Computed values

crystal & symmetry & system & method & remark & theoretical band gap [eV] & expt. \\
\hline
rhombohedral perovskite cesium germanium iodide & - & - & r2SCAN0 & - & 2.17 & band gap = 1.6 eV \\
Rb5Li6B11O22 & C2 & on the r2SCAN structure & B3LYP & - & 6.39 & - \\
tetragonal LaOBr (lanthanum oxybromide) & P4/nmm & - & RPBE & it relaxed far from the starting structure & 4.05 & optical gap = 5.35 eV (powder, diffuse reflectance edge) \\
ZnWO4 & P2/c & on the r2SCAN structure & mBJ & - & 3.99 & - \\
zincochromite (zinc chromite) & - & lattice parameters and atomic positions from r2SCAN+U & G0W0 from r2SCAN & - & 3.94 & - \\
cubic EuTiO3 (europium titanate) & Pm-3m & - & LDA & - & 0.00 & - \\
scheelite strontium tungstate & - & at the r2SCAN geometry & r2SCAN0 & - & 7.16 & - \\
sulvanite copper niobium selenide & - & - & PBE0 & - & 2.96 & band gap = 2.17 eV (powder, diffuse reflectance edge) \\